How well do first-principles methods describe SbN2H6F5 (Pnma)?

Volume. Calculations give 8.77 Å³/atom with r2SCAN+rVV10. Measurements give 9.15 Å³/atom (293 K, diffraction).